Calculations on MgAl2SiN4 (space group Pnma) with DD-r2SCANH yield a calculated VBM–CBM gap of 6.53 eV.
Calculations on hexagonal Mo4BS8Br3 (space group P-6, #174) with HSE06 hybrid DFT yield a calculated VBM–CBM gap of 1.97 eV.
Calculations on SrMn2GaAs3 (space group R3m) with r2SCAN meta-GGA yield a calculated VBM–CBM gap of 0.00 eV.
Calculations on GaAl3O6 (space group P-1) with HSE06 hybrid DFT yield a calculated VBM–CBM gap of 5.77 eV. In the lab, GaAl3O6 (alloy, R-3c) shows a band gap of 7.88 eV (film, XPS energy-loss onset).
Calculations on monoclinic Ni4ScIn6SnO16 (space group P2/m, #10) with r2SCANh yield a calculated VBM–CBM gap of 0.00 eV.
Calculations on Tb4Fe2O9 (space group P21/c) with HSE06 hybrid DFT (remark: 4f levels left out) yield a calculated VBM–CBM gap of 4.08 eV.
With DD-r2SCANH with spin-orbit coupling, we obtain for AgGaSiTe4 (space group I-4) a calculated VBM–CBM gap of 1.85 eV.
With HSE06 hybrid DFT, we obtain for InGe3Te (space group P63mc) a calculated VBM–CBM gap of 0.40 eV.